Simulation summary

HfO$_8$Sn$_3$ in C2, #5
functional: MACE-MPA-0 (machine-learned potential)
volume: 25 Å³/atom

W3S5Se in Cm, Nb substituting for W (next to 5 S and 1 Se), 1 in 9
functional: PBE+D3(BJ)
energy of substitution: -0.9 eV

AlAs$_3$Ga$_2$ (11-20) in P3m1, #156, 6.0 Å thin film
functional: r2SCAN meta-GGA
ionization energy: 5.4 eV

GeSiSn in Cm, #8
functional: GGA-PBEsol
volume: 25 Å³/atom

Al$_2$As$_3$Ga, (100)-oriented slab, thickness ≈ 8 Å, indexed as {110} in the underlying cubic cell, P substituted for the outermost As
functional: revPBE
electron affinity χ: 4.1 eV

MgCuAl2 in Cmcm, (001) surface, 3.5 Å film
functional: GGA-PBEsol
density of states N(E) averaged over approximately E$_F$ ± 0.2 eV: 0.807 states/eV per atom

TiO2(B) in C2/m
functional: MACE-MPA-0+D3(BJ) (machine-learned potential)
enthalpy of formation: -3.2 eV atom⁻¹
experimental value: TiO2 (rutile, P42/mnm): formation enthalpy -944 kJ/mol (298.15 K)

NaCrSe2 in R-3m
functional: GGA-PBE
maximum atom-resolved spin moment: 3.011 μ_B
experimental value: ordered moment 2.3 μB (for Cr, neutron diffraction)

CdSSeZn (11-20) in R3m, #160, 6.0 Å thin film
functional: r2SCAN meta-GGA
calculated bandgap energy: 2.2 eV
experimental value: Cd0.5Zn0.5S0.5Se0.5 (wurtzite, P63mc): band gap 2.43 eV (film, 300 K, optical transmission)

As$_3$Nb$_2$P (010) in Cm, #8, 8.3 Å thin film
functional: HSE06 hybrid DFT
remark: doubtful
vacuum work function: 4.6 eV

Si4Ge3Sn in Pm, under +0.75% of biaxial strain in the (100) plane (on the ordered crystal's own axes)
functional: GGA-PBE
a: 6.616 Å
cell parameter along the b axis: 4.044 Å
c-axis length: 7.035 Å

SSe$_2$TeZn$_4$ in P3m1, #156, point defect S$_{i}^{0}$, 32-atom simulation cell, with respect to the elemental phases
functional: PET-MAD-S 1.6+D3(BJ) (machine-learned potential)
E$_{form}$: 1.3 eV

AgCuS (100) in Cmcm, #63, 3.9 Å thin film
functional: PET-OMat-S (machine-learned potential)
surface energy: 0.2 J m-2

SSeTi in P-3m1, #164, point defect V$_{S}^{0}$, 24-atom simulation cell, with respect to the elemental phases
functional: PBE+D3(BJ)
E$_{form}$: 3.1 eV

Br$_2$Cl$_9$ILi$_{12}$ in C2/m, #12
functional: HSE03
remark: doubtful: it includes the strain energy of another functional's geometry
formation energy referenced to the R-3m phases of Li$_4$Cl$_3$Br and Li$_4$Cl$_3$I: 1.178 meV atom⁻¹

Mg3Zn2O5 in R-3m, Cu substituting for Mg (site 2 of 2), 1 in 12
functional: HSEsol
calculated widest gap in the density of states around E$_F$: 1.790 eV
calculated energy of the lowest unoccupied state relative to the highest occupied state: 0.000 eV
total magnetic moment per cell: 1 μ_B
maximum atom-resolved spin moment: 0.628 μ_B

fluorite-type H$_2$Lu in Fm-3m, #225, point defect C$_{i}^{0}$, Lu-rich limit, 24-atom supercell
functional: PET-OMat-S (machine-learned potential)
E$_{form}$: 1.5 eV

GaIn$_5$Se$_4$Te$_2$ in Cm, #8, free-standing 2D crystal, 1-layer slab
functional: PBE+D3(BJ)
average nearest-neighbor distance: 2.665 Å
thickness between the outermost atoms: 5.616 Å
a: 4.085 Å
cell parameter along the b axis: 21.15 Å

CuAuIn2 in Cmmm
functional: DFT-LDA
remark: doubtful: it includes the strain energy of another functional's geometry
enthalpy of formation: 0.0 eV atom⁻¹

N$_2$WZr (11-20) in P-6m2, #187, 7.3 Å thin film
functional: SevenNet-l3i5 (machine-learned potential)
surface energy: 0.6 J m-2

diaspore-type HO$_2$Sc, point defect V$_{Sc}^{0}$, supercell size: 32 atoms
functional: HSE06 hybrid DFT
calculated widest gap in the density of states around E$_F$: 2.814 eV
calculated energy of the lowest unoccupied state relative to the highest occupied state: 1.415 eV
total magnetic moment per cell: 1 μ_B
maximum atom-resolved spin moment: 0.602 μ_B

AsGa$_3$P$_2$ (11-20) in P3m1, #156, 7.8 Å thin film
functional: GGA-PBEsol
electron affinity χ: 4.2 eV

AlO$_6$ScY$_2$ (11-20) in P-6m2, #187, 7.0 Å thin film
functional: GGA-PBEsol
electron affinity χ: 1.9 eV

AsNb$_6$P$_5$ (010) in Imm2, #44, 10.1 Å thin film
functional: GGA-PBEsol
density of states N(E) averaged over approximately E$_F$ ± 0.2 eV: 0.531 states/eV per atom

Au3Mg2 in P-3m1, (0001) surface, 5.6 Å film
functional: LDA (VWN)
remark: doubtful: it includes the strain energy of another functional's geometry
surface energy: 0.8 J m-2

In$_4$SSe$_3$, free-standing 2D crystal
functional: r2SCAN meta-GGA
enthalpy of formation: -0.7 eV atom⁻¹

GeSi$_3$ in Imm2, #44, point defect Si$_{i}^{0}$, supercell size: 32 atoms
functional: GFN1-xTB (tight binding)
calculated energy of the lowest unoccupied state relative to the highest occupied state: 0.000 eV

ScInN2 in P4/mmm, (110) surface, 6.8 Å film
functional: GGA-PBE
remark: doubtful: it includes the strain energy of another functional's geometry
surface energy: 0.8 J m-2

AlGa$_2$P$_2$Sb in P3m1, #156, point defect Sn$_{P}$ (next to 1 Al and 3 Ga), 1/8 substitution
functional: GGA-PBEsol
remark: doubtful: it includes the strain energy of another functional's geometry
energy of substitution: 1.4 eV

C$_2$N$_6$NbTa$_2$W$_5$ in I4mm, #107
functional: DFT-LDA
volume: 10 Å³/atom

NaSbO2 in C2/c, (001) surface, 8.7 Å film
functional: HSE06@PBE
ionization energy: 5.3 eV

AgCrSeTe in R3m, #160
functional: DFT-LDA
elastic modulus C$_{44}$: 22.58 GPa
maximum atom-resolved spin moment: 2.680 μ_B